DFT results

Formula	Space group	measured	Theory	Volume per atom [Å^3/atom]
Li2VSb	I4/mmm	-	PBE	17
Sr2BiRuO6	P2_1/c	-	r2SCAN	14
IrTeI	P2_1/m	-	r²SCAN+D4	28
CsNi3Sn5	P4mm	-	r2SCAN	26
Ca2TiSiO6	I4/m	Ca2TiSiO6 (Fm-3m): volume = 10.17 Å³/atom (diffraction)	HSE06	10
LiAlO2	P6_3mc	LiAlO2 (P41212): volume = 10.52 Å³/atom (diffraction)	r2SCAN	8
BaIrP	P213	-	r2SCAN	23
Na2NiBr4	Cmmm	-	r²SCAN+rVV10	27
CsAgNd2Te4	Cmcm	-	PBE	37
Na2FePo2	Ibam	-	r²SCAN+rVV10	29
RbHfTe3	P6_3/mmc	-	r2SCAN	36
Pt2Au2S3	I4_1/amd	-	r²SCAN+rVV10	21
CsRuSe2	Fddd	-	r2SCAN	33
TiFeRh2	Fm-3m	-	PBE	14
PbMgSc2O5	Cmcm	-	PBEsol	12
LaCuZnP2	P2_1/c	-	PBE	19